{"compound": "orthorhombic Ca2RhO4", "space_group": "No. 55", "method": "r²SCAN", "magnetization M [μB per atom]": 0.1}
{"compound": "C4H12B10O4", "space_group": "P-1", "method": "r2SCAN+rVV10", "mh* at 6° from [1−1−1] [m0]": 1.5, "mh* at 4° from [11−1] [m0]": 12}
{"compound": "CuAg2Ga8", "space_group": "Immm", "method": "r²SCAN", "ħω_p (intraband, unscreened) [eV]": 6.71, "minimum Drude plasma frequency over polarization directions [eV]": 5.10, "energy of the lowest-lying plasmon [eV]": 13.22, "plasmonic quality factor −ε1/ε2 at 633 nm": 1.1, "solar energy absorption of an opaque layer [%]": 19, "T_lum (film thickness 10 nm) [%]": 12}
{"compound": "monoclinic Rb2Ca2US6", "space_group": "No. 12", "method": "r2SCAN+rVV10", "occupied S 3p band centre relative to the VBM [eV]": -1.29}
{"compound": "tetragonal ordered Na2Se0.8S0.2", "space_group": "No. 87", "method": "r2SCAN + SOC", "r2SCAN band gap with spin-orbit coupling [eV]": 2.68}
{"compound": "orthorhombic Fe2Ni5Rh", "space_group": "No. 55", "method": "r²SCAN", "density of electronic states at εF [per eV per atom]": 0.43}
{"compound": "monoclinic Na6Si2Se7", "space_group": "No. 15", "method": "r2SCAN+rVV10", "density of states effective mass for electrons [m0]": 0.30, "NC (300 K) [cm⁻³]": 4e+18, "energy distance from the lowest conduction band to the next [eV]": 0.38, "effective mass of holes [m0]": 4.6, "hole density-of-states effective mass [m0]": 6.5, "300 K effective density of valence-band states NV [cm⁻³]": 4.1e+20}
{"compound": "α-MnMoO4-type chromium vanadate", "method": "r2SCAN+U", "pressure coefficient of the band gap dE_g/dP [meV/GPa]": -15.7, "calculated hydrostatic deformation potential of the gap (dE_g/dlnV) [eV]": 2.53, "calculated hydrostatic deformation potential of the lowest direct gap (dE/d ln V) [eV]": 2.17, "logarithmic volume derivative of the magnetic moment": 0.22, "inverse volume compressibility [GPa]": 161, "experiment": "CrVO4 (orthorhombic CrVO4-type (phase III), Cmcm): bulk modulus = 63 GPa (300 K, high-pressure powder XRD); CrVO4 (phase II): pressure slope of the gap = 1.9 meV/GPa (optical absorption)"}
{"compound": "hexagonal cadmium oxide", "space_group": "No. 176", "method": "r²SCAN", "energy above the ground-state hull [meV/atom]": 167, "cohesive energy Ec [eV atom⁻¹]": 3.05, "crystallographic density Dx [g/cc]": 5.42, "experiment": "CdO (rock-salt, Fm-3m): density = 8.15 g/cm³; CdO (rocksalt, Fm-3m): cohesive energy = 3.2 eV per atom"}
{"compound": "Rb2MgPaSe4", "space_group": "P2/m", "method": "r2SCAN+rVV10", "electron effective mass [m0]": 39.00}
{"compound": "monoclinic Cs2Li2UTe4", "space_group": "No. 12", "method": "r2SCAN+rVV10", "Bader partial charge averaged over Cs sites [e]": 0.76, "Bader partial charge averaged over Li sites [e]": 0.87, "Bader partial charge averaged over U sites [e]": 1.79, "Bader partial charge averaged over Te sites [e]": -1.26}
{"compound": "tetragonal Rb2SnIBr5", "space_group": "No. 107", "method": "HSE06", "calculated smallest direct gap [eV]": 1.73, "calculated Eg^SOC [eV]": 1.52, "calculated spin-orbit-corrected direct band-gap energy [eV]": 1.52}